Simulation summary

1. MgAl2GeN4 in I-42m, tetragonal: HSE06 computed least direct gap 4.73 eV, density 3.90 g/cm³, energy above competing phases 41 meV/atom
2. beta-beryllium oxide: HSE06 computed least direct gap 9.13 eV; vs measured: BeO (P63mc): band gap = 10.6 eV
3. NaTaN2 in Fd-3m, cubic: HSE06 computed least direct gap 0.95 eV
4. AlSiCN in Pca21: HSE06 computed least direct gap 4.33 eV, density 3.25 g/cm³, energy above competing phases 56 meV/atom
5. Mg3SeS2 in P-3m1, trigonal: HSE06 computed least direct gap 3.90 eV
6. EuMoO4 in I41/a: HSE06 computed least direct gap 0.89 eV
7. Ca4PdO6 in R-3c, rhombohedral: HSE06 computed least direct gap 3.59 eV
8. SrCdGa4O8 in Imm2, orthorhombic: HSE06 computed least direct gap 4.04 eV
9. YMo2SbO9 in C2/c, monoclinic: HSE06 computed least direct gap 4.21 eV
10. Na2Zr(OH)6 in R-3, rhombohedral: HSE06 computed least direct gap 6.70 eV, computed band gap with spin-orbit coupling 6.63 eV
11. Bi2OS2 in P4/nmm, tetragonal: HSE06+D3 computed least direct gap 1.21 eV, density 7.94 g/cm³, energy above competing phases 2 meV/atom; vs measured: optical gap = 0.99 eV (from a Tauc plot that assumes a direct transition, at an unstated temperature, by diffuse reflectance, on a powder)
12. zircon-type calcium chromate: HSE06 computed least direct gap 3.84 eV, density 3.15 g/cm³, energy above competing phases -94 meV/atom; vs measured: density = 3.22 g/cm³ (293 K)
13. Er2O2(CN2) in P-3m1, trigonal: HSE06 (remark: 4f levels left out) computed least direct gap 5.23 eV
14. Mg3Ga2S6 in R3, rhombohedral: HSE06 computed least direct gap 3.25 eV
15. magnesium tellurite (MgTeO3) in Pbca, orthorhombic: HSE06 computed least direct gap 5.09 eV
16. Ruddlesden–Popper Sr3Ti2O7: HSE06 computed least direct gap 3.74 eV
17. Ga2Si2O7 in P21/c, monoclinic: HSE06 computed least direct gap 5.89 eV, computed band gap with spin-orbit coupling 5.85 eV
18. Sr2LaTa3O11 in Immm: HSE06 computed least direct gap 4.67 eV
19. Ba4BiAsO in I4mm, tetragonal: HSE06 computed least direct gap 1.12 eV
20. ordered KSb0.5As0.5 in P21/c, monoclinic: HSE06 computed least direct gap 1.28 eV
21. Bi3In5S12 in P-1, triclinic: HSE06 computed least direct gap 2.18 eV, computed band gap with spin-orbit coupling 1.97 eV, density 5.63 g/cm³, energy above competing phases 16 meV/atom
22. Mg3Ga2Se6 in R3, rhombohedral: HSE06 computed least direct gap 2.34 eV, computed band gap with spin-orbit coupling 2.29 eV, density 3.88 g/cm³, energy above competing phases 40 meV/atom
23. C4N6 in Cmce, orthorhombic: HSE06 computed least direct gap 3.00 eV
24. ordered Cd0.25Zn0.75S in I-42m, tetragonal: HSE06+D3 computed least direct gap 3.04 eV, density 4.44 g/cm³, energy above competing phases 9 meV/atom; vs measured: Cd0.25Zn0.75S (alloy, P63mc): band gap = 3.2 eV (film, optical absorption)